Simulation summary

B2 FeCo (Pm-3m, #221) (at 3 GPa) was studied in r²SCAN+rVV10, where its computed bandgap equals 0.00 eV. Measurements on FeCo (phase not stated) at ambient pressure find a band gap of 0 eV (metallic, no gap).

ordered WSe<sub>1.5</sub>Te<sub>0.5</sub> (P3m1, #156) (+2% biaxial strain in the (0001) plane) was studied in HSE06@PBE, where its computed bandgap equals 1.11 eV.

Within PBEsol, WTaCN (R3m, #160) (+1.5% uniaxial strain along [0001]) is found to have a computed bandgap of 0.00 eV.

Within AM05, InLiSeTe (I2<sub>1</sub>2<sub>1</sub>2<sub>1</sub>, #24) is found to have a computed bandgap of 1.52 eV.

Within r²SCAN, AgPt3Au2 (C2) (+1.6% biaxial strain in the (001) plane, other dimensions held) is found to have a computed bandgap of 0.00 eV.

kesterite CZTS was studied in PBE, where its computed bandgap equals 0.18 eV.

Within r²SCAN0, chromium(II) fluoride (CrF<sub>2</sub>) (P2<sub>1</sub>/c, #14) (+1.2% biaxial strain in the (100) plane) is found to have a computed bandgap of 5.04 eV.

Within PW91, ordered HfS<sub>1.2</sub>Se<sub>0.8</sub> (Cm, #8) (-3% biaxial strain in the (001) plane) (remark: doubtful: the gap is so narrow that the bands may be crossed or inverted) is found to have a computed bandgap of 0.09 eV. When unstrained HfS1.2Se0.8 (alloy, CdI2-type layered hexagonal, P-3m1) is measured, the band gap is 1.66 eV (300 K, optical absorption).

Within LDA, ordered Sn<sub>0.25</sub>Si<sub>1.25</sub>Ge<sub>0.5</sub>C (P3m1, #156) (+1.5% biaxial strain in the (10-10) plane, other dimensions held) is found to have a computed bandgap of 0.00 eV.

ordered CdSe<sub>0.25</sub>Te<sub>0.75</sub> (P3m1, #156) (-2% biaxial strain in the (0001) plane) was studied in PBEsol, where its computed bandgap equals 0.25 eV.

PtVS<sub>4</sub> (C2/m, #12) (on the lattice of VPtSe4) was studied in PBE+D3(BJ), where its computed bandgap equals 0.00 eV.

W<sub>3</sub>Nb (Ama2, #40) was studied in r²SCAN+rVV10, where its computed bandgap equals 0.00 eV.

Within PBE+SOC, nickel monosilicide (NiSi) (F-43m, #216) (at 12 GPa) is found to have a computed bandgap of 0.00 eV. As measured, NiSi (Pnma) at ambient pressure has a band gap of 0 eV (a metal, no gap).

Within r²SCAN, Ni2GeSi (Pmc21) (+3% biaxial strain in the (001) plane) is found to have a computed bandgap of 0.00 eV.

Within optB88-vdW, WMoS4 (P-6m2) (+0.75% biaxial strain in the (0001) plane) is found to have a computed bandgap of 0.74 eV. When unstrained WMoS4 (alloy, P63/mmc) is measured, the band gap is 1.4 eV (photoluminescence at ambient conditions).

cubic perovskite strontium zirconate was studied in r²SCAN0, where its computed bandgap equals 5.97 eV.